Calculated properties

Formula  Space group  Case  Functional  Remark  Highest Γ-point phonon frequency [cm-1]  experiment
GaAlSb₂  P3m1  -  PET-OMAD-S (machine-learned potential)  without LO-TO splitting  310  -
wurtzite indium(III) nitride  P6₃mc  under biaxial strain of +3% in the (0001) plane, other dimensions fixed  PBE+D3  without LO-TO splitting  505  InN (F-43m): highest zone-centre phonon = 457 cm⁻¹ (film, Raman scattering)